Calculated properties

trigonal Ta2Nb3VN6 (P3m1, trigonal)
functional: PET-MAD-S 1.6 (machine-learned potential)
Voigt–Reuss–Hill shear modulus: 218.1 GPa
E_Hill: 523.3 GPa
second-order elastic constant C11: 553.4 GPa
second-order elastic constant C12: 158.8 GPa
second-order elastic constant C13: 117.5 GPa
second-order elastic constant C33: 731.8 GPa

orthorhombic ordered RuGe0.5Si0.5 (Pmn21, orthorhombic)
functional: LDA
remark: doubtful: it includes the strain energy of another functional's geometry
formation energy from the elements: -0.39 eV per atom

ordered Mg0.5Zn0.5Br2, nanosheet
functional: GGA-PBEsol
ionisation energy: 7.12 eV

Ag3Zn (Pm-3m), on the lattice of Hg3Zn
functional: GGA-PBE
remark: doubtful
average Fermi velocity: 11.28 10⁵ m/s

rhombohedral Cs4TiGeCl12 (R-3m, rhombohedral)
functional: GGA-PBEsol
computed lowest direct bandgap: 2.269 eV

Sr2InMnO5 (Ima2)
functional: PBE+U
magnetic moment per atom: 0.00 μB/atom

Sr2RuNbO6 (I4/m), +1.5% biaxial strain in the (001) plane, other dimensions held
functional: PBEsol+D3(BJ)-ATM
density of states N(E) averaged over approximately E_F ± 0.2 eV: 0.335 states/eV per atom
spin polarization near E_F: -71.73 %
maximum spin magnetic moment on a single atom: 0.571 Bohr magnetons
strain-induced change in total energy: 7.381 meV per atom
mean in-plane stress σ_∥ (positive = tensile): 6.191 GPa

monoclinic PbSbS2Br (C2/m, monoclinic)
functional: r2SCAN+rVV10
remark: without LO-TO splitting
top zone-centre optical mode: 297 cm⁻¹

trigonal Ag2PbGeO4 (P-3m1, trigonal)
functional: SevenNet-l3i5 (machine-learned potential)
lowest zone-center optical phonon frequency (negative if imaginary): 21.62 cm⁻¹

tetragonal HfSi4C5 (I-4, tetragonal)
functional: GFN1-xTB (tight binding)
remark: doubtful
direction-averaged hole mass m_h (harmonic mean): 5.733 m_0

EuOs4Sb12 (Im-3)
functional: GGA-PBE
lattice parameter a: 9.433 Å
calculated density: 9.393 g/cm^3
average nearest-neighbor distance ⟨d_NN⟩: 2.707 Å
observed: a = 9.319 Å (X-ray diffraction)

orthorhombic TiV2W3N6 (Imm2, orthorhombic), uniaxial strain ε = +3% along [001]
functional: r²SCAN
lattice parameter a: 5.489 Å
lattice constant b: 8.445 Å
c lattice constant: 5.043 Å
calculated density: 11.16 g/cm^3
average nearest-neighbor distance ⟨d_NN⟩: 2.129 Å
shortest W–neighbor distance in the first coordination shell: 2.122 Å

monoclinic ordered ZnSiS1.5Te1.5 (C2/m, monoclinic)
functional: GGA-PBEsol
atomic volume: 21.6 Å^3/atom

monoclinic V3S4 (C2/m, monoclinic), FM state
functional: GGA-PBEsol
magnetic moment per atom: 0.28 μB/atom

orthorhombic ordered Rb0.5Li0.5TaO3 (Pmm2, orthorhombic)
functional: SevenNet-0 (machine-learned potential)
Voigt–Reuss–Hill shear modulus: 75.68 GPa
E_Hill: 191.4 GPa

tetragonal GdPd9Ga2 (I41/amd, tetragonal)
functional: PBE+U
formation energy from the elements: -0.54 eV per atom

trigonal ordered In0.75Ga0.25Se0.75S0.25 (P3m1, trigonal), -2% isotropic strain within the (0001) plane
functional: rVV10
atomic volume: 27.9 Å^3/atom

monoclinic TaPtSe4 (C2/m, monoclinic), pressure: 1 GPa
functional: LDA
density of states N(E) averaged over approximately E_F ± 0.2 eV: 0.565 states/eV per atom

orthorhombic tridymite (SiO2) (C2221, orthorhombic), uniaxial strain ε = +4.5% along [010]
functional: non-SCC DFTB (tight binding)
strain-induced change in total energy: 7.906 meV per atom
σ (uniaxial, tension positive): 4.556 GPa

Ga6O (R-3m)
functional: GGA-PBE
remark: doubtful: it includes the strain energy of another functional's geometry
formation energy from the elements: -0.27 eV per atom

monoclinic CoMn3Te4 (C2/m, monoclinic)
functional: GGA-PBE
atomic volume: 21.5 Å^3/atom

trigonal ordered InTe0.5Se0.25S0.25 (P3m1, trigonal), +3% isotropic strain within the (0001) plane
functional: PBE+D3(BJ)
strain-induced change in total energy: 10.49 meV per atom
mean in-plane stress σ_∥ (positive = tensile): 1.716 GPa

rhombohedral ordered LiTa0.5Nb0.5O3 (R3, rhombohedral), pressure: 8 GPa
functional: LDA
computed lowest direct bandgap: 3.691 eV

trigonal Li2AgF3 (P-3m1, trigonal)
functional: SCAN
computed bandgap energy: 2.50 eV

tetragonal GaAlSeO6 (P-421m, tetragonal)
functional: LDA
remark: doubtful: it includes the strain energy of another functional's geometry
formation energy from the elements: -1.98 eV per atom

hexagonal AuNi2Sn (P-6m2, hexagonal), cell parameters taken from AuCu2Sn
functional: GGA-PBEsol
computed bandgap energy: 0.00 eV

L12 Pt3Mn, magnetic moments reversed on every other (110) plane
functional: GGA-PBEsol
computed bandgap energy: 0.00 eV

trigonal WHfS3Se (P3m1, trigonal)
functional: r²SCAN
computed bandgap energy: 0.00 eV

orthorhombic Mg6SeTe5 (Cmmm, orthorhombic)
functional: r²SCAN
electron effective mass m*: 0.24 m_0

rhombohedral TiTaCAl (R3m, rhombohedral), uniaxial strain ε = -3% along [11-20]
functional: GGA-PBE
c lattice constant: 21.24 Å
calculated density: 7.892 g/cm^3
average nearest-neighbor distance ⟨d_NN⟩: 2.309 Å
shortest C–neighbor distance in the first coordination shell: 2.084 Å
maximum distance from C to its first-shell neighbors: 2.190 Å
⟨ε_⊥⟩: 0.693 %

tetragonal ordered BaTi0.5Zr0.5O3 (P4/mmm, tetragonal), uniaxial strain ε = +2% along [100]
functional: r²SCAN
atomic volume: 13.9 Å^3/atom

BiTiO3 (Pm-3m), at 6 GPa
functional: GGA-PBE
density of states N(E) averaged over approximately E_F ± 0.2 eV: 0.463 states/eV per atom